Compound & Space group & System & Functional & Remark & Result & experiment \\
\hline
BaZn2AlSn & No. 107 & substitutional indium on the aluminum site (In_{Al}), 1 in 5 & r2SCAN+SOC & doubtful: it includes the strain energy of another functional's geometry & substitutional energy -0.31 eV & - \\
Mg8LaSb6 & R-3 & (10-11) surface, 13.3 Å film & WC & - & density of states within about 0.2 eV of the Fermi energy 0.368 states/eV per atom & - \\
wurtz-stannite MgCu2SiS4 & - & - & LDA+U & - & calculated width of the largest electronic gap close to EF 2.150 eV; calculated energy of the lowest unoccupied state relative to the highest occupied state 2.150 eV & band gap = 3.2 eV (powder, UV/Vis/NIR diffuse reflectance) \\
SrAuSi & No. 187 & - & HSE12s & doubtful & density of states within about 0.4 eV of the Fermi energy 0.442 states/eV per atom & - \\
FeGa3 & P42/mnm & Hf substituting for Ga (2-fold site), 1 in 24 & GGA-PBEsol & doubtful: the moment doesn't fit the electron count, so bands are partly filled on this k-mesh & total spin magnetic moment of the cell 0.770 μB; maximum local spin moment 0.123 μB & - \\
PtPd3Bi8 & No. 148 & (0001) surface, 3.9 Å film & r²SCAN & - & mean nearest-neighbour distance 2.896 Å; slab thickness between the outermost nuclei 1.831 Å; smallest interatomic separation 2.891 Å & - \\
ordered Zr0.75Ti0.25Rh & No. 123 & - & GGA-PBEsol & - & lowest q = 0 optical phonon frequency ν_opt (minus sign if imaginary) 44.90 cm⁻¹ & - \\
B2NP & No. 115 & (100) surface, 4.3 Å film & r²SCAN & - & γ_surf 1.80 J m-2 & - \\